compound & symmetry & system & experiment & functional & computed electronic band gap [eV] \\
\hline
B19 WIr & - & (0 0 1) face, 9.7 Å film & - & optB86b-vdW & 0.0 \\
Rb2CO3 & P63/mcm & - & - & r²SCAN & 4.5 \\
Co2AgCu & Cm & - & - & r²SCAN & 0.0 \\
Rb2PdTe2 & Immm & (1 0 0) face, 8.0 Å film & - & optB88-vdW & 0.0 \\
W4Mo3 & I4/mmm & (1 0 1) face, 9.3 Å film & - & r²SCAN & 0.0 \\
BN & F-43m & (110) surface, 6.4 Å film & bulk BN (cubic, F-43m): band gap = 6.4 eV & PBEsol & 2.1 \\
Sc8AlInN10 & P-1 & - & - & LDA & 0.4 \\
CrSBr & Pmmn & sheet, 2 layers & CrSBr (Pmmn): optical gap = 1.33 eV (film, 3 layers, 4 K, micro-photoluminescence) & HSE03 & 1.7 \\